Within PBEsol, HfO2 (P42/nmc) (-3% biaxial strain parallel to (001), zero out-of-plane strain) (remark: doubtful) is found to have an energy relative to the unstrained structure of 43.10 meV/atom.
Within GLLB-SC, CaAl2HfO6 (R32) (under 10 GPa) is found to have a calculated lowest direct bandgap of 6.885 eV.
FeNi4W3O16 (C2) was studied in r²SCAN, where its magnetic moment per atom equals 0.50 μB/atom.
Within r²SCAN, ordered Sc0.8Al0.2N (Immm) is found to have a reciprocal of the direction-averaged inverse hole effective mass of 0.383 mₑ, a Voigt–Reuss–Hill shear modulus of 164.9 GPa, a VRH Young's modulus of 395.7 GPa, a Poisson's ratio (Voigt–Reuss–Hill average) of 0.200 and a polycrystalline longitudinal sound velocity of 10.17 km/s.
Within LDA, ScIn3O6 (R3) (-2% [11-20] uniaxial strain) is found to have a unit-cell parameter a of 5.425 Å, a cell length c of 14.46 Å, a density ρ of 6.660 g/cm^3, an average nearest-neighbor distance ⟨dNN⟩ of 2.076 Å, a shortest center-to-vertex distance in the O coordination polyhedron of 2.035 Å and a d_max from O to its first coordination shell of 2.267 Å.
A sheet of SnAs2Se4 was studied in PBEsol (remark: doubtful: it includes the strain energy of another functional's geometry), where its ΔHf equals -0.18 eV per atom.
In3AlGa2As6 (P31m) was studied in PET-OMat-S (machine-learned potential), where its V/N equals 26.7 A^3/atom.
GeSi2N4 (Cc) (-3% biaxial strain parallel to (001), zero out-of-plane strain) was studied in GLLB-SC, where its calculated lowest direct bandgap equals 5.734 eV.
FeCo3PtNi3 (P-4m2) (+1.6% [001] uniaxial strain) was studied in MACE-MPA-0 (machine-learned potential), where its V/N equals 11.8 A^3/atom.
Pt3CoNi8 (Pmmm) was studied in PBEsol, where its ΔHf equals -0.07 eV per atom.
A sheet of AlBSb2 was studied in PBE, where its EA equals 4.23 eV.
BiGaO3 (R3c) was studied in LDA, where its bulk modulus B0 equals 141 GPa.
Within MACE-MPA-0 (machine-learned potential), SnGeO3 (C2/c) is found to have a Voigt–Reuss–Hill shear modulus of 30.61 GPa, a VRH Young's modulus of 77.11 GPa, a Poisson's ratio (Voigt–Reuss–Hill average) of 0.260, a polycrystalline longitudinal sound velocity of 4.291 km/s, a polycrystalline shear wave velocity of 2.446 km/s and a Debye temperature derived from elastic moduli of 324.4 K.
AlBNP (P3m1) was studied in r2SCAN+rVV10 (remark: doubtful: it includes the strain energy of another functional's geometry), where its ΔHf equals -0.40 eV per atom.
Within revTPSS, TaNbO5 (I4mm) (remark: doubtful: it includes the strain energy of another functional's geometry) is found to have a ΔHf of -2.53 eV per atom.
Within PET-OMAD-S+D3(BJ) (machine-learned potential), RbZn2AsSe (I-4m2) (remark: without LO-TO splitting) is found to have a maximum zone-center phonon frequency (no LO-TO splitting) of 245 cm^-1.
ordered Zr0.25Ti0.75O2 (Cm) (-1% (100) biaxial strain) was studied in MACE-MPA-0+D3(BJ) (machine-learned potential), where its V/N equals 12.8 A^3/atom.
wurtzite CdTe (P63mc) was studied in PBE0, where its calculated band gap equals 1.96 eV. In the lab, CdTe (P63mc) shows a band gap of 1.47 eV (film, UV-Vis absorption).
MgCu2VO4 (P-6m2) (-1% biaxial strain in the (0001) plane) was studied in PBE (remark: doubtful), where its DOS near EF (about ±0.2 eV) equals 0.195 states/eV per atom and its average in-plane stress (tensile positive) equals -2.482 GPa.
Within PBEsol, CoNiSi4 (P4/mmm) (-1% (001) biaxial strain) is found to have a DOS near EF (about ±0.2 eV) of 0.175 states/eV per atom, an energy relative to the unstrained structure of 2.087 meV/atom and an average in-plane stress (tensile positive) of -2.576 GPa.
ZrSnS3Se (P3m1) (-0.75% (0001) biaxial strain) was studied in r2SCAN+rVV10, where its calculated band gap equals 0.73 eV.
Within PBE, BiIn2GaO6 (R3) is found to have a density ρ of 7.540 g/cm^3, an average nearest-neighbor distance ⟨dNN⟩ of 2.098 Å, a unit-cell parameter a of 5.563 Å, a cell length c of 14.90 Å and an average Bi-site bond length (6 nearest neighbors) of 2.413 Å.
Ga4As (P-43m) (cell parameters taken from Ga4P) was studied in rev-vdW-DF2, where its calculated band gap equals 0.00 eV.
Within PBE+D3(BJ), Ru2Br3I3 (Amm2) (-0.8% biaxial strain in the (100) plane) is found to have a V/N of 28.3 A^3/atom.